Calculated properties

According to PET-OMAD-S (machine-learned potential), tetragonal In-Ga-Bi compound InGaBi2 (#122) has a Hill-averaged shear modulus GH of 15.02 GPa, a Young's modulus (Voigt–Reuss–Hill average) of 39.66 GPa, an elastic stiffness constant C11 of 49.22 GPa, an elastic stiffness constant C12 of 30.79 GPa, an elastic stiffness constant C13 of 30.50 GPa and an elastic stiffness constant C33 of 48.52 GPa.

According to r²SCAN, hexagonal scandium germanide (Sc5Ge3) (#193) ([1-100] axis strained uniaxially by +0.8%) has a unit-cell parameter a of 7.980 Å, a c of 5.894 Å, a calculated density of 4.545 g/cm^3, an average distance from each atom to its closest neighbor of 2.758 Å, a minimum first-shell distance around Ge of 2.723 Å and a maximum first-shell Ge–neighbour separation r_max of 3.411 Å. Measurements on unstrained Sc5Ge3 (Mn5Si3 type, P63/mcm) find a = 7.939, c = 5.883 Å (x-ray diffraction).

At the LDA level, cubic Ti-Ni compound Ti3Ni (#223) (remark: doubtful: it includes the strain energy of another functional's geometry) shows a ΔHf of -0.23 eV atom⁻¹.

According to rev-vdW-DF2, hexagonal niobium selenide (NbSe2) (#194) has a volume per atom of 21.5 Å³ per atom. Experiment gives NbSe2 (P-6m2) a volume of 22.24 Å³/atom (diffraction).